Simulation summary

formula & space group & case & theory & remark & result & experiment \\
\hline
γ-Si$_3$N$_4$ & Fd-3m & - & a calculation of effective masses (r²SCAN on HSE06's structure, without spin-orbit coupling) & - & electron DOS mass 0.83 m_e; hole density-of-states effective mass 7.16 m_e; average hole effective mass 0.89 m_e; smallest vertical gap to the next band up among states near the conduction band edge 0.00 eV; lightest principal electron mass 0.40 m_e; m*$_e$ along the heaviest axis 0.40 m_e & Si3N4 (amorphous): electron mass = 0.5 m_e (film, approximate value) \\
Ca16AuTi15O46(O2) & P1 & - & r²SCANh & - & volume per atom 11.3 Å³ per atom & - \\
ErBO$_3$ & C2/c & - & HSE06 & 4f levels left out & computed smallest valence-to-conduction band separation at the same k-point 7.47 eV; computed E$_g$^SOC 7.42 eV & - \\
Bi$_2$NbO$_4$Cl$_3$ & P2$_1$/m & - & r²SCAN+rVV10 & - & shear modulus 28 GPa; Young's modulus 70 GPa & - \\
Mg$_4$TiPd$_5$ & Cmmm & - & r2SCAN & - & shear modulus 39 GPa; Young's modulus 104 GPa & - \\
Sr3Sc2Te2O12 & R-3 & - & r2SCAN & - & volume per atom 13.3 Å³ per atom & - \\
RbScO$_2$ & P2$_1$2$_1$2$_1$ & - & r2SCAN & - & volume per atom 18.8 Å³ per atom & RbScO2 (P63/mmc): volume = 14.63 Å³/atom (diffraction) \\
Pd$_5$Pb$_2$Ge & Pbam & - & r2SCAN & - & shear modulus 19 GPa; Young's modulus 53 GPa & - \\
Sc$_2$Ti$_2$O$_7$ & Fd-3m & - & r2SCAN & - & magnetic moment 0.00 μ_B/atom & - \\
W$_2$OsGa & P4/nmm & - & r2SCAN & - & density 17.38 g/cm³; ΔE vs. competing phases 143 meV atom⁻¹; cohesive energy (E$_{coh}$) 6.69 eV atom⁻¹; density of states at the Fermi energy 0.76 per eV per atom & - \\
CsAg$_2$Cd$_4$ & I4/mcm & - & r²SCAN+rVV10 & - & shear modulus 14 GPa; Young's modulus 39 GPa & - \\
Ba$_7$Ca$_8$AgO$_{16}$ & Pm & - & r2SCAN & - & ΔH$_f$ -2.74 eV atom⁻¹ & - \\
spinel Sn$_3$N$_4$ & - & - & r2SCAN & - & volume per atom 13.2 Å³ per atom & - \\
Ni$_7$FeO$_8$ & I4/mmm & - & r²SCAN+U & - & magnetic moment 0.12 μ_B/atom & - \\
Y$_3$Pa$_3$Hf$_2$O$_{16}$ & C222 & - & r2SCAN & - & volume per atom 12.6 Å³ per atom & - \\
PtCu$_8$(0001) surface & P-3m1 & - & r2SCAN & - & H adsorption energy (r2SCAN) -0.39 eV; S adsorption energy (r2SCAN) -1.56 eV; difference in adsorption energies (H minus S) at the r²SCAN level 1.17 eV & - \\
TlZr2AsSe2 & R-3m & - & r²SCAN+rVV10 & - & bulk modulus 69 GPa & - \\
Ru$_4$Zn$_2$Si$_3$ & R-3m & - & r2SCAN & - & density 8.33 g/cm³; ΔE vs. competing phases 128 meV atom⁻¹; cohesive energy (E$_{coh}$) 5.07 eV atom⁻¹; density of states at the Fermi energy 0.30 per eV per atom & - \\
Fe$_8$VO$_3$(PO$_4$)(P$_2$O$_7$)$_3$ & P1 & - & r²SCAN+U & - & maximum magnetic moment on an individual atom 3.43 μB; magnetisation μ$_{0M}$ 0.00 T; ferromagnetic stabilization energy relative to the lowest competing magnetic order -2 meV per magnetic atom & - \\
LiLa$_4$Te$_5$ & I4 & - & r²SCAN+rVV10 & - & volume per atom 32.9 Å³ per atom & - \\
TiVO4(OH) & Pnma & - & r²SCAN+U+rVV10 & - & ΔH$_f$ -2.43 eV atom⁻¹ & - \\
Rb$_2$MgAu$_9$ & Pmm2 & - & r2SCAN & - & magnetic moment 0.00 μ_B/atom & - \\
Ba$_5$Sr$_7$Sc$_2$In$_2$Ir$_4$O$_{24}$ & P2 & - & r2SCAN & - & density 7.15 g/cm³; ΔE vs. competing phases 25 meV atom⁻¹; cohesive energy (E$_{coh}$) 5.51 eV atom⁻¹ & - \\
Mg$_3$Zn$_{16}$AlO(OH)$_{20}$F$_{19}$ & P1 & - & derived from HSE06, and from the study of self-trapping (r²SCAN, with the carrier's self-interaction removed), with any spin-orbit correction & - & computed band gap (including any spin-orbit correction) minus the self-trapped hole level depth 1.80 eV & - \\
SrCu$_2$O$_2$ & Immm & neutral copper-site vacancy ($\mathrm{V_{Cu}}$) & r2SCAN & - & vacancy-induced change in total magnetic moment 0.87 μB & - \\
CsAgZrS$_3$ & Cmcm & - & r²SCAN+rVV10 & - & shear modulus 26 GPa; Young's modulus 66 GPa & - \\
B2 RuSi(100) surface & - & - & r2SCAN & - & surface energy 1.89 J m-2 & - \\
Fe$_8$GaGe$_2$ & Immm & - & r2SCAN & - & bulk modulus 130 GPa & - \\
Sr$_2$Hf$_6$N$_9$ & P-31m & helium interstitial ($\mathrm{He_{i}}$) & r2SCAN & in a cell of 17 atoms & binding energy of a single interstitial He atom -0.32 eV; partial atomic volume of a single added He atom 1.0 Å^3 & - \\
BeSnF$_4$ & R3 & - & r²SCAN+rVV10 & - & magnetic moment 0.00 μ_B/atom & - \\
CuMg(OH)$_4$(001) surface & P-1 & - & r²SCAN+U+rVV10 & - & surface energy 0.34 J m-2 & - \\
LiNb$_2$CO$_2$ & P-3m1 & - & r2SCAN & - & bulk modulus 165 GPa & - \\